Simulation summary

Q: What does PBE+D4 give for Zn$_{4}$SbB$_{3}$O$_{10}$ (Cm)?
A: The calculated minimum direct energy gap is 3.007 eV.

Q: What does HSE06@PBE give for Li$_{2}$GeMoO$_{6}$ (R$\bar{3}$) (at 6 GPa)?
A: The calculated minimum direct energy gap is 4.404 eV.

Task: estimate the PBE0@PBE result for Nb2O5 (P2/m).
Answer: calculated minimum direct energy gap 4.894 eV
Experimentally, Nb2O5 (orthorhombic, Pbam) has a band gap of 3.5 eV.

Q: What does HSEsol give for PbTi$_{2}$SnO$_{6}$ (P4mm) (+1.5% biaxial strain in the (110) plane)?
A: The calculated minimum direct energy gap is 2.899 eV.

Q: What does LDA+SOC give for Al$_{4}$SbAs$_{3}$ (P$\bar{4}$3m) (+1.5% biaxial strain in the (001) plane)?
A: The calculated minimum direct energy gap is 0.450 eV.

Q: What does HSE06@PBE give for zirconium germanate (ZrGeO$_{4}$) (I4$_{1}$/a) (+2.4% biaxial strain in the (110) plane, other dimensions held)?
A: The calculated minimum direct energy gap is 5.823 eV.

Q: What does r²SCAN+D3(BJ) give for an atomically thin sheet of SnCdSe$_{2}$?
A: The calculated minimum direct energy gap is 2.109 eV.

Task: estimate the HSE06@PBE result for HgMg$_{3}$S$_{3}$Se (P3m1) (on the lattice of HgCd3S3Se).
Answer: calculated minimum direct energy gap 1.400 eV

Q: What does HSE03 give for zinc-blende indium(III) arsenide?
A: The calculated minimum direct energy gap is 0.294 eV.
Experiment gives InAs (F-43m) a band gap of 0.36 eV.

Q: What does GW (G₀W₀@PBE) give for YGaAl$_{2}$N$_{4}$ (P3m1)?
A: The calculated minimum direct energy gap is 3.464 eV.

Q: What does HSE06@PBE give for MgZn3O4 (Amm2) (+0.75% uniaxial strain along [001])?
A: The calculated minimum direct energy gap is 2.980 eV.
In experiments on MgZn3O4 (alloy, P63mc), the band gap is 3.83 eV (film, optical absorption).

Task: estimate the HSE06@PBE result for MgZnSe$_{2}$ (P3m1) (+1.5% uniaxial strain along [0001]).
Answer: calculated minimum direct energy gap 2.612 eV